[DFT (PBEsol)] SSeZn2 (P3m1, no. 156): unit-cell edge length a = 3.875 Å, length of lattice vector c = 6.370 Å, mass density = 4.847 g/cc, average distance from each atom to its closest neighbor = 2.348 Å, minimum Zn–neighbor distance d_min = 2.317 Å
[DFT (PBE)] Mo4Fe2B (Fd-3m): unit-cell edge length a = 11.42 Å
[DFT (PBEsol)] tetragonal La-4310, under biaxial strain of +1.6% in the (001) plane: unit-cell edge length a = 3.855 Å, length of lattice vector c = 27.12 Å, mass density = 7.348 g/cc, average distance from each atom to its closest neighbor = 2.066 Å, shortest La–neighbor distance in the first coordination shell = 2.357 Å, maximum distance from La to its first-shell neighbors = 2.769 Å; vs measured: unstrained La4Ni3O10 (Fmmm): density = 7.16 g/cm³ (powder, 298 K, from literature cell parameters, X-ray density); unstrained La4Ni3O10 (I4/mmm): a = 3.843, c = 27.942 Å (single crystal, 301.15 K, single-crystal X-ray diffraction)
[DFT (r2SCAN)] NbS2Sn (P63/mmc, no. 194), P = 4.5 GPa: unit-cell edge length a = 3.281 Å, length of lattice vector c = 17.16 Å, mass density = 5.726 g/cc, average distance from each atom to its closest neighbor = 2.523 Å, shortest Nb–neighbor distance in the first coordination shell = 2.454 Å, maximum distance from Nb to its first-shell neighbors = 2.454 Å; vs measured: NbS2Sn (P63/mmc) at ambient pressure: density = 5.51 g/cm³ (X-ray density, X-ray powder diffraction); NbS2Sn (hexagonal, Sn-intercalated NbS2, P63/mmc) at ambient pressure: a = 3.324, c = 17.37 Å